Computed values

WC-type NbN (space group P6̄m2) was studied in r²SCAN+rVV10, where its density of states N(E) averaged over approximately EF ± 0.2 eV equals 0.087 states/eV per atom.
CaAg (space group Cmcm) was studied in r²SCAN+rVV10, where its density of states N(E) averaged over approximately EF ± 0.2 eV equals 0.571 states/eV per atom and its ⟨vF⟩ equals 5.718 10⁵ m/s.
Within GGA-PBE, PdAu (space group P4/nmm) (remark: doubtful) is found to have a density of states N(E) averaged over approximately EF ± 0.2 eV of 0.828 states/eV per atom.
Within GGA-PBE, the (010) surface plane of CoAuSe₄ (space group P2₁/c) (12.0 Å thick film) is found to have a density of states N(E) averaged over approximately EF ± 0.2 eV of 0.571 states/eV per atom, a spin polarization ratio near the Fermi energy of -1.82 % and a maximum local spin moment of 0.911 μ_B.
Within GGA-PBE, the (111) surface plane of fcc Ag (21.1 Å thick film) is found to have a density of states N(E) averaged over approximately EF ± 0.2 eV of 0.285 states/eV per atom.
The (110) surface plane of gamma-TiCu (4.4 Å thick film) was studied in GGA-PBE, where its density of states N(E) averaged over approximately EF ± 0.2 eV equals 1.143 states/eV per atom.
ordered WGe₀.₅Si₁.₅ (space group Amm2) was studied in PBE+rVV10L (remark: doubtful), where its density of states N(E) averaged over approximately EF ± 0.2 eV equals 0.123 states/eV per atom.
The (101̄0) surface plane of lithium-intercalated graphite (LiC₆) (11.2 Å thick film) was studied in GGA-PBEsol, where its density of states N(E) averaged over approximately EF ± 0.2 eV equals 0.281 states/eV per atom.
Within revPBE, RuIr (space group C2/m) is found to have a density of states N(E) averaged over approximately EF ± 0.2 eV of 0.896 states/eV per atom and a ⟨vF⟩ of 6.604 10⁵ m/s.
Within rev-vdW-DF2, the (001) surface plane of Hf₂TiN₃ (space group Immm) (14.0 Å thick film) is found to have a density of states N(E) averaged over approximately EF ± 0.2 eV of 0.501 states/eV per atom.
Within r²SCAN, the (112̄0) surface plane of Si₂CGe (space group R3m) (10.1 Å thick film) is found to have a density of states N(E) averaged over approximately EF ± 0.2 eV of 0.251 states/eV per atom.
Within GGA-PBE, CuFe (space group R-3m) is found to have a density of states N(E) averaged over approximately EF ± 0.2 eV of 0.805 states/eV per atom, a ⟨vF⟩ of 3.929 10⁵ m/s, a spin polarization ratio near the Fermi energy of -50.98 % and a maximum local spin moment of 2.497 μ_B. Experimentally, Fe0.5Cu0.5 (alloy, Fm-3m) has an ordered moment of 2.35 μB (for Fe, low-temperature saturation magnetization).